Crystal, Symmetry, Case, measured, Theory, Remark, Work function [eV]
CoCuSi2, Pmn21, "(010) surface, 5.2 Å film", -, DFT (PBEsol), -, 4.85
CsCl-type LiAg, #221, "(110) slab, 8.8-Å-thick slab", -, DFT (PBE), -, 3.41
GaAlSb2, #8, "(010) slab, 8.4-Å-thick slab", -, WC, -, 4.44
FeCoB, #46, "(010) slab, 5.0-Å-thick slab", -, DFT (PBEsol), -, 3.97
TaSiC2, #186, "(10-10) slab, 11.1-Å-thick slab", -, DFT (PBEsol), -, 4.84
MoTe2, #11, "free-standing 2D crystal, 1 layer thick", "MoTe2 (1T' (monoclinic), P21/m): work function 4.5 eV (film, UPS)", PBE+D3(BJ), -, 4.45
Ge3Bi3SbAs2Se12, -, free-standing 2D crystal, -, DFT (PBEsol), doubtful, 4.78
TiW2, C2/m, "(110) surface, 7.8 Å film", -, DFT-LDA, -, 4.15
Hf2Au, #139, "(110) slab, 6.8-Å-thick slab", -, DFT (PBEsol), -, 3.92
HfZrTiSe6, #146, "free-standing 2D crystal, 1 layer thick", -, DFT-LDA, -, 5.51
VSiC2, #156, "(11-20) slab, 7.8-Å-thick slab", -, DFT (PBEsol), -, 4.44
VTaC2, #123, "(110) slab, 6.5-Å-thick slab", -, DFT-LDA, -, 3.96
Heusler MnCo2Sb, Fm-3m, "(110) surface, 8.4 Å film", -, DFT-LDA, -, 4.47
Ru2GeSi, P21, "(001) surface, 14.5 Å film", -, AM05, -, 4.53
CaNi2Si2, #139, "(100) slab, 6.0-Å-thick slab", -, DFT-LDA, -, 3.99
TaSnSe4, #10, "free-standing 2D crystal, 1 layer thick", -, rev-vdW-DF2, -, 5.52